First-principles data

Fe$_{3}$W in Pm-3m, no. 221 was studied in PBEsol, where its cell volume per atom equals 11.5 Å3/atom.
Within PBEsol, Mg2HfTiN4 in P2/m is found to have a calculated E$_{gap}$ of 0.55 eV.
C incorporated on the N sublattice (CN) (next to 6 Nb) in HfN$_{6}$Nb$_{3}$Ta$_{2}$ in P-6m2, no. 187 (site fraction 1/24) was studied in PBEsol, where its substitutional energy equals 1.25 eV.
A (100) surface slab of Ba$_{3}$In$_{2}$Pd$_{7}$ (~14 Å thick, indexed on the ordered crystal's axes, outermost In replaced by Ga) was studied in r2SCAN (remark: doubtful: a label or description may not fit the structure that was computed), where its electronic DOS in a window of about ±0.2 eV centered on the Fermi energy equals 0.439 states/eV per atom.
Ta incorporated on the Ti sublattice (TaTi) (site 3 of 3) in C$_{5}$HfNbTi$_{3}$ in R3m, no. 160 (site fraction 1/12) was studied in PBEsol, where its substitutional energy equals 0.20 eV.
Ge incorporated on the Al sublattice (GeAl) in AlGaLa in P6$_{3}$/mmc, no. 194 (site fraction 1/8) was studied in HSE06, where its electronic DOS in a window of about ±0.4 eV centered on the Fermi energy equals 0.413 states/eV per atom.
Br substituting for S (site 2 of 2) in Cd3Zn3S2Se4 in Cm (1 in 6) was studied in r2SCAN, where its unit-cell parameter a equals 15.38 angstrom, its lattice constant b equals 4.125 angstrom, its c-axis lattice parameter equals 9.897 angstrom, its ⟨d$_{NN}$⟩ (dopant site, 4-fold coordination) equals 2.813 angstrom and its relative variation of the volume per atom equals 2.635 %.
Li incorporated on the Ga sublattice (LiGa) (site 1 of 2) in α′-gallium sesquisulfide in Cc, no. 9 (site fraction 1/24) was studied in GAM (remark: doubtful: it includes the strain energy of another functional's geometry), where its substitutional energy equals 1.61 eV.
Within r2SCAN, CsAsF4 in C2 is found to have a median photon energy hν for optical transitions of 12.53 eV.
Within PBEsol, CdS$_{3}$Se$_{2}$Zn$_{4}$ in I-4m2, no. 119 is found to have a cell volume per atom of 21.5 Å3/atom.
Rh2Pt4In7Sn in Pm was studied in HSE06, where its calculated E$_{gap}$ equals 0.00 eV.
Within PBEsol, Co$_{4}$HfZr$_{3}$ in Pmmm, no. 47 is found to have an electronic DOS in a window of about ±0.4 eV centered on the Fermi energy of 1.094 states/eV per atom.
Within LDA, a (100)-oriented CHfTi$_{2}$ surface in Cmmm, no. 65 (thickness t = 9.2 Å) is found to have a WF of 4.23 eV.
Within PET-OMat-S (machine-learned potential), Fe$_{2}$Ga$_{3}$In$_{3}$Sc$_{8}$ in I4/mmm, no. 139 is found to have a cell volume per atom of 19.4 Å3/atom.
CsCO in I4/mmm was studied in MACE-MPA-0 (machine-learned potential), where its cell volume per atom equals 22.1 Å3/atom.
A neutral Mn vacancy (VMn) (site 1 of 2) in Mn$_{2}$Nb in P6$_{3}$/mmc, no. 194 (calculated in a cell of 36 atoms) was studied in SCAN, where its electronic DOS in a window of about ±0.4 eV centered on the Fermi energy equals 1.301 states/eV per atom.
Within PBEsol, Au substituting for Be in NaLiBe2P2 in P-3m1 (1 in 8) (remark: doubtful) is found to have a substitutional energy of 1.13 eV.
Within r2SCAN, BaO$_{9}$Ru$_{3}$Sr$_{2}$ in R3m, no. 160 is found to have a cell volume per atom of 13.2 Å3/atom.
Ba4Pd4LiAg3Zn4 in R3m was studied in PET-OMat-S (machine-learned potential), where its cell volume per atom equals 25.5 Å3/atom.
A (110) surface slab of lithium chloride (LiCl) (ca. 12 Å thick, outermost lithium exchanged for silver) was studied in HSE06, where its calculated E$_{gap}$ equals 3.32 eV.
A neutral Zr vacancy (VZr) in C$_{3}$TiZr$_{2}$ in I4/mmm, no. 139 (supercell size: 30 atoms, reference: pure elements) was studied in HSE06 (remark: doubtful: it includes the strain energy of another functional's geometry), where its formation energy equals 10.36 eV.
Within Stillinger-Weber (force field), the (010) surface of Cd2ZnS3 in Pmn21 (12.1 Å film) is found to have a γ$_{surf}$ of 0.95 J/m2.
CdHgSSe in Cm, no. 8 was studied in PET-OMAD-S (machine-learned potential), where its formation energy equals -0.38 eV per atom.
Within SG4, a (100)-oriented Ge$_{3}$IrSr surface in I4mm, no. 107 (thickness t = 13.3 Å) (remark: doubtful: it includes the strain energy of another functional's geometry) is found to have a γ$_{surf}$ of 1.07 J/m2.
Within HSE06, a (010)-oriented S$_{2}$Sc$_{6}$SeTe$_{3}$ surface in C2/m, no. 12 (thickness t = 17.4 Å) is found to have an electronic DOS in a window of about ±0.2 eV centered on the Fermi energy of 0.451 states/eV per atom.
A neutral In-on-Al antisite (InAl) (site 1 of 4) in Al$_{4}$In$_{2}$N$_{3}$P$_{3}$ in P1, no. 1 (supercell size: 24 atoms, reference: pure elements) was studied in PET-OMAD-S (machine-learned potential), where its formation energy equals 2.07 eV.
Within HSE06, AsRuSe in P2$_{1}$, no. 4 (remark: doubtful) is found to have a CBM effective mass of 2.11 mₑ.
Within optB88-vdW, W incorporated on the Ta sublattice (WTa) in Al$_{5}$Ni$_{2}$Ta in I4/mmm, no. 139 (site fraction 1/5) (remark: doubtful: it includes the strain energy of another functional's geometry) is found to have a substitutional energy of 1.04 eV.
A neutral Se interstitial (Se$_{\mathrm{i}}$) in AsLa$_{2}$Se in P4/mmm, no. 123 (supercell size: 32 atoms, reference: pure elements) was studied in PBEsol, where its formation energy equals 1.09 eV.
Within PBEsol, the (10-10) surface of GaAl2C in P63/mmc (10.6 Å film) is found to have an electronic DOS in a window of about ±0.2 eV centered on the Fermi energy of 0.186 states/eV per atom.
Within r2SCAN+rVV10, MgO$_{4}$V$_{2}$ in I4$_{1}$/amd, no. 141 (remark: not the ground state) is found to have an electronic DOS in a window of about ±0.4 eV centered on the Fermi energy of 0.510 states/eV per atom, a DOS spin polarization near E$_{F}$ of 99.39 % and a highest spin moment of any atom of 1.642 μ_B. Experimentally, it has an ordered moment of 0.7 μB (for V, neutron diffraction).
The (101) surface of PtCuGa4 in P4/mmm (10.1 Å film) was studied in HISS+SOC, where its WF equals 4.28 eV.